DFT results

Within DFT-HSE06, Ni4SnSiO8 (F-43m) (at 2 GPa) is found to have a largest single-site spin moment (m_max) of 1.731 μ_B.
Within DFT-r2SCAN, PbRuTeO6 (P312) is found to have a largest single-site spin moment (m_max) of 1.272 μ_B.
Within PBEsol+U, CeIrSi3 (I4mm) (remark: doubtful) is found to have a largest single-site spin moment (m_max) of 0.165 μ_B.
Ti3Cu (Fm-3m) was studied in HSE12s, where its largest single-site spin moment (m_max) equals 1.754 μ_B and its VRH Poisson's ratio equals 0.307.
Within revM11, K2CrOCl5 (Cm) is found to have a largest single-site spin moment (m_max) of 1.742 μ_B.
Ba2CrSbO6 (Fm-3m) (+0.75% biaxial strain in the (111) plane) was studied in TASK, where its largest single-site spin moment (m_max) equals 2.860 μ_B.
Within HLE16, Mg2Mn2SeTe3 (P-4m2) (on the lattice of Mg2Zn2SeTe3) is found to have a largest single-site spin moment (m_max) of 4.571 μ_B.
Within r²SCAN+SOC, CsNdO2 (R-3m) (at 8 GPa) is found to have a largest single-site spin moment (m_max) of 2.646 μ_B and a maximum on-site orbital magnetic moment (absolute value) of 0.565 μ_B.
Ba2SrMn2O8 (R-3m) (+0.75% biaxial strain in the (0001) plane) was studied in HSE12, where its largest single-site spin moment (m_max) equals 1.665 μ_B, its energy relative to the unstrained structure equals 0.696 meV/atom and its average in-plane stress (tensile positive) equals 0.978 GPa.
Within DFT-PBEsol, MgCuF4 (P2_1/c) (on the lattice of MgAgF4) is found to have a largest single-site spin moment (m_max) of 0.724 μ_B.
Within DFT (LDA), WRu (Pm-3m) (on the lattice of TiRu) (remark: doubtful) is found to have a largest single-site spin moment (m_max) of 0.000 μ_B.
Ba2ErPO6 (Fm-3m) was studied in PBEsol+SOC, where its largest single-site spin moment (m_max) equals 2.687 μ_B and its maximum on-site orbital magnetic moment (absolute value) equals 4.062 μ_B.
Li3CeBi2 (P-3m1) (-0.75% biaxial strain in the (10-10) plane) was studied in DFT-PBEsol, where its largest single-site spin moment (m_max) equals 0.939 μ_B, its energy relative to the unstrained structure equals 0.687 meV/atom and its average in-plane stress (tensile positive) equals -0.639 GPa.
K2SrCdNiS4 (Cm) was studied in DFT-HSE06, where its largest single-site spin moment (m_max) equals 1.560 μ_B.
Ca4ZnCuO6 (C2/m) was studied in AM05, where its largest single-site spin moment (m_max) equals 0.451 μ_B.
MgV2O5 (Cmcm) was studied in DFT (LDA), where its largest single-site spin moment (m_max) equals 0.967 μ_B.
Within rVV10, CuC2N2S2 (P-1) (remark: not the ground state) is found to have a largest single-site spin moment (m_max) of 0.449 μ_B. In the lab, it shows an ordered moment of 0.3 μB (for Cu, at 1.4 K, by neutron diffraction, on a powder).
Within r²SCAN+rVV10, Ba2MnTeO6 (Fm-3m) (-0.75% biaxial strain in the (001) plane) (remark: not the ground state) is found to have a largest single-site spin moment (m_max) of 4.354 μ_B. Experimentally, unstrained Ba2MnTeO6 (Fm-3m) has an ordered moment of 4.34 μB (for Mn, 2.1 K, neutron powder diffraction).
Cu4Fe2SiGeS8 (Pm) was studied in AM05, where its largest single-site spin moment (m_max) equals 3.207 μ_B.
GdCuOSe (P4/nmm) was studied in DFT-PBEsol, where its largest single-site spin moment (m_max) equals 6.830 μ_B.
Within DFT-HSE06, NaLi2Ce3S6 (C2/m) is found to have a largest single-site spin moment (m_max) of 0.981 μ_B and a ΔH_mix relative to NaCeS2 (R-3m) and LiCeS2 (R-3m) of 7.407 meV/atom.
LiFe2IO6 (R3) was studied in WC, where its largest single-site spin moment (m_max) equals 3.647 μ_B.
CaMn2As2 (P-3m1) (+3% biaxial strain in the (0001) plane) was studied in DFT-HSE06 (remark: not the ground state), where its largest single-site spin moment (m_max) equals 4.628 μ_B, its energy relative to the unstrained structure equals 16.05 meV/atom and its average in-plane stress (tensile positive) equals 3.553 GPa.
Within mBEEF, CdRhF6 (R-3) (on the lattice of HgRhF6) is found to have a largest single-site spin moment (m_max) of 0.749 μ_B.
Within r²SCANh, V3GaO8 (Cm) (-3.6% uniaxial strain along [010]) is found to have a largest single-site spin moment (m_max) of 1.457 μ_B, an energy relative to the unstrained structure of 5.000 meV/atom and a stress along the uniaxial loading direction (positive for tension) of -2.948 GPa.
InCrO2 (R-3m) was studied in DFT-HSE06, where its largest single-site spin moment (m_max) equals 2.636 μ_B.
Within HSEsol, Li2VI3F (Immm) is found to have a largest single-site spin moment (m_max) of 2.320 μ_B.
MnTiF6 (Fm-3m) (+2% uniaxial strain along [111]) was studied in MS-B86bl, where its largest single-site spin moment (m_max) equals 4.628 μ_B, its energy relative to the unstrained structure equals 0.816 meV/atom and its stress along the uniaxial loading direction (positive for tension) equals 0.871 GPa.
Within OFR2, monoclinic wolframite-type CuWO4 (remark: not the ground state) is found to have a largest single-site spin moment (m_max) of 0.635 μ_B. Experiment gives CuWO4 (P-1) an ordered moment of 0.67 μB (for Cu).
Within DFT-PBEsol, Cu2MnSiS3Te (Cm) (remark: not the ground state) is found to have a largest single-site spin moment (m_max) of 4.053 μ_B.
CoZrF6 (R-3) (at 3 GPa) was studied in r²SCAN+rVV10, where its largest single-site spin moment (m_max) equals 2.692 μ_B.
Within LDA+U, Cd2MnI5Cl (Cm) (+3% uniaxial strain along [100]) is found to have a largest single-site spin moment (m_max) of 4.553 μ_B.